DFT results

| Compound | Space group | System | Method | Volume [Å³/atom] | experiment |
|---|---|---|---|---|---|
| W2SiGe | P2/m | - | PBEsol | 15 | - |
| Pt3RhCu2Al6 | I4mm | -1% (001) biaxial strain | PBEsol | 14 | - |
| Ti2Ga | Immm | - | PBEsol | 16 | Ti2Ga (P63/mmc): volume = 16.15 Å³/atom (diffraction) |
| TiS | P63/mmc | -2.4% biaxial strain in the (10-10) plane | MACE-MPA-0 (machine-learned potential) | 15 | unstrained TiS (P63/mmc): volume = 15.18 Å³/atom (diffraction) |
| CaCu2P4 | I4/mmm | - | r2SCAN | 18 | - |
| Zr4GeSi | I422 | -1.5% biaxial strain in the (100) plane | HSE06 | 19 | - |
| HfTiN | Cmmm | - | r2SCAN+SOC | 14 | - |
| Sc2Cu2GeSn | P3m1 | - | LDA | 17 | - |
| TaNb3Pt4 | Fmm2 | - | PET-OMAD-S (machine-learned potential) | 16 | - |
| Ti4Bi2Sb5As | Amm2 | -1.2% (010) biaxial strain | HSE06 | 21 | - |
| Ta2GaB | Cm | - | MS-PBEl | 15 | - |
| MgYCuAsP | Cm | - | r2SCAN+D3(BJ)-ATM | 19 | - |
| Ga2AlP2As | I-4m2 | - | r2SCAN | 21 | - |
| CsNa2SbS4 | I-42m | - | r2SCAN | 30 | - |
| Sc2SbSe | P4/mmm | - | r2SCAN | 23 | - |
| Ti4GaSn | C2/m | - | HSE06 | 17 | - |